DFT results

| crystal | symmetry | system | functional | remark | result | observed |
|---|---|---|---|---|---|---|
| zinc-blende GaP | - | neutral point defect V_{Ga}, supercell size: 32 atoms | vdW-DF-cx | doubtful: the moment doesn't fit the electron count, so bands are partly filled on this k-mesh | calculated widest gap near the Fermi level 1.303 eV; calculated gap between filled and empty levels 0.000 eV | GaP (F-43m): band gap 2.25 eV (p-type) |
| (110) tetragonal GdC2 surface | - | t_film = 7.8 Å | r²SCAN+rVV10 | not the ground state | magnetic moment 2.36 μB per atom | - |
| (10-10) CdS surface | P6_3/mmc, hexagonal | t_film = 9.9 Å | LDA | doubtful: it includes the strain energy of another functional's geometry | surface energy 0.68 J/m² | - |
| (010) Ru2Pt surface | Immm, orthorhombic | t_film = 5.7 Å | r2SCAN | - | density of states within about 0.2 eV of the Fermi level 1.343 states/eV per atom | - |
| Bi2TiAlO6 | I4mm, tetragonal | - | PBE | - | density of states within about 0.4 eV of the Fermi level 0.244 states/eV per atom; spin polarisation near the Fermi level 36.07 %; largest spin moment on one atom 0.385 μB | - |
| Zn4ZrP2As2 | P4/mmm | neutral P-on-Zn antisite, 36-atom cell, from the pure elements | PBEsol | - | formation energy 1.04 eV | - |
| GeSi15 | Amm2 | neutral Si vacancy (site 3 of 8), 32-atom cell, Si-rich | r2SCAN | - | formation energy 3.52 eV | - |
| TiNbCN | P4/mmm, tetragonal | - | PET-OMat-S (machine-learned potential) | - | elastic constant C44 116.4 GPa; Poisson's ratio (Hill average) 0.268; longitudinal speed of sound in a polycrystal 8.539 km/s; transverse speed of sound in a polycrystal 4.810 km/s; elastic Debye temperature 724.4 K | TiNbCN (alloy, Fm-3m): Poisson's ratio 0.22 (sound velocity) |